Computed values

Al3B3N3SbP2 in P-62m, no. 189
functional: vdW-DF-cx
remark: doubtful
density of states within about 0.4 eV of the Fermi level: 0.056 states/eV per atom

potassium hexafluorobromate in R-3, no. 148, (11-20) facet, d_slab = 3.8 Å
functional: HSE06@PBE
ionization energy: 9.30 eV

TiNbGe2Si2 in C2
functional: DFT-PBEsol
lattice constant a: 4.874 Å
lattice constant b: 8.418 Å
lattice constant c: 4.989 Å
density: 6.359 g/cm³
mean distance to the nearest neighbour: 2.580 Å
β of the conventional cell: 119.2 °

indium nitride, (10-10) facet, d_slab = 15.3 Å
functional: DFT-PBEsol
electron affinity: 5.04 eV
measured: InN (P63mc): electron affinity = 5.8 eV

Hg5SSe4 in R3m, (11-20) surface, 4.3 Å film
functional: WC
remark: doubtful: it includes the strain energy of another functional's geometry
surface energy: 0.14 J/m2

Ga3PAsSb in P3m1, no. 156, (11-20) facet, d_slab = 8.1 Å
functional: DFT-PBE
remark: doubtful: it includes the strain energy of another functional's geometry
surface energy: 0.44 J/m2

BiTlCl4 in Cmmm, no. 65, (010) facet, d_slab = 10.1 Å
functional: PET-MAD-S 1.6 (machine-learned potential)
surface energy: 0.04 J/m2

hexagonal lanthanum oxide, As_O defect (6-fold site), site fraction 1/18
functional: DFT-PBE
theoretical widest gap near the Fermi level: 2.501 eV
theoretical gap between filled and empty levels: 0.000 eV
measured: undoped La2O3 (P-3m1): band gap = 6.0 eV (indirect, approximate)

6H-cadmium iodide in P3m1, no. 156, atomically thin sheet, 3-layer
functional: DFT-HSE06
electron affinity: 3.64 eV

ReNa2I3Br3, atomically thin sheet
functional: DFT-r2SCAN
remark: doubtful: it includes the strain energy of another functional's geometry
formation energy: -1.00 eV/atom

alpha-tantalum, (110) facet, d_slab = 7.0 Å
functional: DFT-r2SCAN
work function: 4.86 eV
measured: work function = 4.8 eV (bcc, (110) face)

ScLi6Na in R-3m, no. 166, Ga_Li defect (next to 4 Li, 1 Na and 3 Sc), site fraction 1/24
functional: optB86b-vdW
remark: doubtful: it includes the strain energy of another functional's geometry
substitution energy: -1.59 eV

Zn2HgCd2S5 in R3m, no. 160, v_S (q = 0) defect (next to 3 Cd and 1 Zn), pure-element reservoirs, 30-atom supercell
functional: DFT-r2SCAN
formation energy: 2.84 eV

sphalerite (zinc sulfide), (110) facet, d_slab = 7.7 Å
functional: PBEsol+D3
electron affinity: 3.38 eV
measured: electron affinity = 3.8 eV ((110) face, photoemission ionisation energy minus band gap)

massicot (lead(II) oxide)
functional: HSE03
theoretical band gap: 2.75 eV
measured: band gap = 2.8 eV (massicot (β), approximate value)

AuLiS in Fddd, no. 70, v_Li (q = 0) defect, pure-element reservoirs, 24-atom supercell
functional: PET-OMat-S (machine-learned potential)
formation energy: 2.34 eV

hexagonal close-packed rhodium, (0001) facet, d_slab = 19.5 Å
functional: DFT (LDA)
density of states within about 0.2 eV of the Fermi level: 1.732 states/eV per atom

Pd3Pt2 in Immm, no. 71, (010) facet, d_slab = 7.9 Å
functional: DFT-PBE
work function: 5.26 eV

Nb2Ta2Sr2Ba3O15 in P3m1, no. 156, v_O (q = 0) defect (site 1 of 5), supercell of 24 atoms
functional: DFT-PBEsol
remark: doubtful
net spin moment of the cell: 0.057 μB
largest spin moment on one atom: 0.011 μB

rutile germanium dioxide in P42/mnm, no. 136, (100) facet, d_slab = 11.1 Å
functional: PBE+D3(BJ)
theoretical smallest direct gap: 2.062 eV
measured: bulk GeO2 (rutile, P42/mnm): band gap = 4.68 eV (10 K, optical absorption)

HgS in P3221, Sb substituting for S, 1 in 12
functional: DFT-PBE
remark: doubtful
net spin moment of the cell: 1 μB
largest spin moment on one atom: 0.249 μB

Li3Cl2Br in P3m1, neutral F interstitial, 36-atom cell
functional: DFT-PBE
largest shift of a host atom: 0.659 Å

lanthanum ferrite in R-3c, no. 167, Cd_La defect, with 25% cadmium
functional: DFT-PBEsol
lattice constant a: 5.386 Å
lattice constant c: 13.08 Å
mean distance from the doped site to its 9 nearest neighbours: 2.582 Å
change in volume per atom: -2.103 %

NdB4C2 in P4/mmm, no. 123
functional: DFT (LDA)
remark: doubtful
density of states within about 0.4 eV of the Fermi level: 1.192 states/eV per atom
spin polarisation near the Fermi level: 76.96 %

Ta3NbC2N2 in I4/mmm
functional: DFT-PBEsol
theoretical band gap: 0.00 eV

RuWO4 in Cmmm, no. 65
functional: DFT-PBEsol
lattice constant a: 6.763 Å
lattice constant b: 6.841 Å
lattice constant c: 2.775 Å
density: 9.026 g/cm³
mean distance to the nearest neighbour: 1.957 Å
shortest distance between two atoms: 1.922 Å

Ga2InN3 in P3m1, no. 156, v_In (q = 0) defect (site 2 of 2), pure-element reservoirs, 36-atom supercell
functional: DFT-PBEsol
formation energy: 5.75 eV

columbite titanium dioxide, Ga_Ti defect, with 12.5% gallium
functional: DFT-r2SCAN
net spin moment of the cell: 1 μB
largest spin moment on one atom: 0.217 μB

Ti3VSi2C2 in P3m1, neutral C vacancy (next to 6 Ti), 32-atom cell, from the pure elements
functional: DFT-PBEsol
formation energy: 2.74 eV

thortveitite-type yttrium disilicate, (110) facet, d_slab = 16.1 Å
functional: DFT-PBE
electron affinity: 2.00 eV

L12 TiZn3 in Pm-3m, neutral Zn vacancy, 32-atom cell, Ti-rich
functional: DFT-PBEsol
formation energy: 1.58 eV

Nb3CN2 in Immm, (001) surface, 9.4 Å film
functional: DFT-PBEsol
density of states within about 0.2 eV of the Fermi level: 0.470 states/eV per atom